Simulation summary

compound  space group  case  measured  functional  result
MgCd<sub>2</sub>O<sub>3</sub>  Cmc2<sub>1</sub>, No. 36  -  -  AMSET without the carriers' screening of phonons (r2SCAN's bands fitted to HSE06's, with spin-orbit coupling)  μ<sub>e</sub> (AMSET, 600 K) 33 cm² V⁻¹ s⁻¹; maximum n-type power factor at 600 K (AMSET) 2.5 μW/(cm K²); S (AMSET, n<sub>e</sub> = 10¹⁹ cm⁻³, T = 600 K) -216 μV K⁻¹; ZT at optimal n-type doping (T = 600 K, assumed κ<sub>L</sub>) 0.13; AMSET-calculated n-type mobility at 600 K along the axis with the second-highest mobility 34 cm² V⁻¹ s⁻¹; intrinsic electron–polar-phonon scattering rate at 600 K 148.4 per ps
MgCu2Ga3  Immm  -  -  DFT-r2SCAN  electrical resistivity at 300 K 16.0 micro-ohm cm
Ag2InGaTe2Se2  C2  (11-1) surface  -  r2SCAN+rVV10  surface formation energy 0.44 J/m2
cubic SrVO<sub>3</sub>  Pm-3m, No. 221  -  SrVO3 (Pm-3m): plasma energy = 2.42 eV (film, Drude fit to infrared ellipsometry)  r2SCAN, from the optical spectrum  ħω_p (Drude) 3.26 eV
Nd<sub>3</sub>GaO<sub>6</sub>  Cmc2<sub>1</sub>, No. 36  -  -  DFT-r2SCAN  r2SCAN-calculated ε<sub>inf</sub> 4.00
Sr<sub>3</sub>Ga<sub>3</sub>TaSi<sub>2</sub>O<sub>14</sub> (STGS)  P321, No. 150  -  density = 5.12 g/cm³ (langasite type, single crystal, 298 K)  r2SCANh  computed min. direct gap 5.73 eV; ρ 5.14 g cm⁻³; energy relative to competing phases -20 meV per atom
Cu<sub>2</sub>B<sub>2</sub>Se<sub>3</sub>S  C2, No. 5  -  -  DD-RSH-CAM with spin-orbit coupling  computed band gap E<sub>g</sub> 2.56 eV
IrTe2  C2/m  -  -  DFT-r2SCAN  shear modulus of elasticity 53 GPa; E-modulus 134 GPa